Calculated properties

Y2Rh2Zn (C2/c), (100) surface, 4.8 Å film | DFT-HSE06 | calculated band-gap energy: 0.00 eV
SnGaAg2Sr(010) surface (Imm2, #44), d_slab = 6.7 Å | BLYP | calculated band-gap energy: 0.00 eV
Rh3W(10-10) surface (P6_3/mmc, #194), d_slab = 14.1 Å | DFT-HSE06 | calculated band-gap energy: 0.00 eV
RhRuTaGe (I-4m2, #119) | DFT-PBEsol | calculated band-gap energy: 0.00 eV
Au2Sc3Mg (P4/mmm, #123) | DFT-r2SCAN | calculated band-gap energy: 0.00 eV
Pt2Pd6Rh (Immm, #71) | DFT-PBEsol | calculated band-gap energy: 0.00 eV
SnInSb(11-20) surface (P6_3mc, #186), d_slab = 6.4 Å | DFT-r2SCAN | calculated band-gap energy: 0.25 eV
Ni2MnSc3(110) surface (P4/mmm, #123), d_slab = 4.4 Å | DFT-HSE06 | calculated band-gap energy: 0.00 eV
CoW (P-1, #2) | DFT-HSE06 | calculated band-gap energy: 0.00 eV
NiPtHf2Ge2 (Cm, #8) | HSEsol | calculated band-gap energy: 1.04 eV
MgSnN2, (100) film, about 9 Å thick ({10-10} on the underlying hexagonal axes), with Pb for the outermost Sn | HSE12 | calculated band-gap energy: 0.80 eV
YGeBi (Cmcm, #63) | HISS | calculated band-gap energy: 0.00 eV
NbMo (P4/nmm), (100) surface, 9.0 Å film | DFT-r2SCAN | calculated band-gap energy: 0.00 eV
LaBiO3 (R-3), (0001) surface, 9.9 Å film | DFT-PBEsol | calculated band-gap energy: 1.30 eV
ZnAl3 (C2/m), (010) surface, 5.6 Å film | DFT-HSE06 | calculated band-gap energy: 0.00 eV
Zn5PtY6(010) surface (Cmmm, #65), d_slab = 7.4 Å | HSE12s | calculated band-gap energy: 0.00 eV
Nb3TaO8F4 (Pmm2, #25) | DFT-PBEsol | calculated band-gap energy: 1.96 eV
ordered Cd0.8Hg0.2Te(100) surface (I-4m2, #119), d_slab = 9.2 Å | rev-vdW-DF2 | calculated band-gap energy: 1.25 eV [expt.: bulk Cd0.8Hg0.2Te (alloy, F-43m): band gap = 1.05 eV (300 K, optical transmission)]
MgCuP (P63mc), (11-20) surface, 3.9 Å film | DFT-HSE06 | calculated band-gap energy: 0.86 eV
Cu3Ni(001) surface (Pmmn, #59), d_slab = 4.3 Å | HSE12s | calculated band-gap energy: 0.00 eV [expt.: bulk Cu0.75Ni0.25 (alloy, Fm-3m): band gap = 0 eV (metallic, no gap)]
Au4Ag4Sn (I4/mmm), (110) surface, 12.6 Å film | DFT-r2SCAN | calculated band-gap energy: 0.00 eV
InAlO3 (Pnma) | DFT-HSE06 | calculated band-gap energy: 4.21 eV
GaCuHf2(110) surface (Fm-3m, #225), d_slab = 6.9 Å | DFT-HSE06 | calculated band-gap energy: 0.00 eV
PtNiMn2S4O16 (C2/m, #12) | DFT-r2SCAN (remark: doubtful: a missing or small moment may come from starting with too little spin, or none) | calculated band-gap energy: 0.00 eV